DFT results

| Crystal | Space group | Case | Functional | Remark | Volume [Å^3/atom] | experiment |
|---|---|---|---|---|---|---|
| kotulskite (PdTe) | P63/mmc | -1.2% biaxial strain in the (10-10) plane | PBEsol | - | 20.8 | unstrained PdTe (P63/mmc): volume = 21.17 Å³/atom (diffraction) |
| PtCoO$_2$ delafossite | - | biaxial ε$_∥$ = +3%, (10$\bar{1}$0) plane | PBEsol | - | 10.4 | - |
| CuInTe2 | I-42d | - | LDA | - | 29.2 | volume = 29.33 Å³/atom (diffraction) |
| Sr$_3$W$_2$O$_9$ | R$\bar{3}$m | - | HSE06 | - | 12.8 | - |
| Li$_4$SrSb$_2$ | R$\bar{3}$m | - | PBEsol | - | 22.5 | - |
| Lu$_4$C$_2$SSe | P$\bar{6}$m2 | - | rVV10 | - | 18.5 | - |
| LaO | I$\bar{4}$3m | - | r2SCAN+D4 | - | 25.9 | - |
| TiTa$_2$AlC$_2$ | P6$_3$/mmc | - | LAK | - | 13.2 | - |
| ZnTe | P6$_4$22 | - | r2SCAN | - | 25.9 | ZnTe (F-43m): volume = 28.08 Å³/atom (diffraction) |
| BaSnS$_3$ | C2/m | - | PBEsol | - | 25.1 | - |
| YNiHgSn$_2$ | I$\bar{4}$m2 | - | SevenNet-l3i5 (machine-learned potential) | - | 23.2 | - |
| YZrN$_2$ | P4/mmm | - | OFR2 | - | 13.0 | - |
| Al$_3$PAs$_2$ | I$\bar{4}$m2 | biaxial ε$_∥$ = +1.6%, (110) plane | PBEsol | - | 22.4 | - |
| CsAlTe$_2$ | C2/c | - | SevenNet-l3i5 (machine-learned potential) | - | 44.1 | - |
| AuGaTe$_2$ | I$\bar{4}$2d | - | vdW-DF3-opt2 | - | 30.5 | - |
| CuIn | P6$_3$/mmc | uniaxial strain ∥ [1$\bar{1}$00]: -1.5% | MACE-MPA-0 (machine-learned potential) | - | 19.3 | - |
| ZnBiS$_2$I | C2/m | - | HSE06 | - | 25.2 | - |
| Au4Ag3 | I4/mmm | - | HISS | - | 17.6 | - |
| Sc$_3$LiAl$_2$ | P4/mmm | - | PBEsol | - | 19.4 | - |
| Cu$_2$Al$_2$Se$_3$Te | C2 | - | OFR2 | - | 22.6 | - |
| TiAl | Cmcm | - | LDA | - | 15.5 | - |
| LiHfNO | Pmmn | - | PBEsol | - | 10.6 | - |
| SrPd7 | Fm-3m | - | PBEsol | - | 15.9 | - |
| ZnCrO$_4$ | P2/c | - | PET-OMAD-S (machine-learned potential) | - | 9.9 | - |
| cubic perovskite BaMoO$_3$ | Pm$\bar{3}$m | uniaxial strain ∥ [111]: -3% | HSE06 | - | 12.8 | - |
| wurtzite CdTe | P63mc | -1% uniaxial strain along [0001] | optB88-vdW | - | 36.4 | unstrained CdTe (F-43m): volume = 34.01 Å³/atom (diffraction) |
| VNi$_5$ | C2/m | - | r2SCAN+rVV10 | - | 10.6 | - |
| TiAuIn$_2$ | P4/mmm | uniaxial strain ∥ [001]: -2.4% | HSE06 | - | 19.0 | - |
| GaAl$_4$Sb$_5$ | I$\bar{4}$m2 | - | PET-OMAD-S (machine-learned potential) | - | 29.0 | - |
| Zr$_2$Rh$_3$Si | R$\bar{3}$m | - | r2SCAN | - | 15.9 | - |
| ScNbGa | P4/nmm | - | rev-vdW-DF2 | doubtful: the cell isn't fully relaxed | 19.1 | - |
| AuSnSb | P3m1 | pressure: 6 GPa | PET-MAD-S 1.6 (machine-learned potential) | - | 23.1 | - |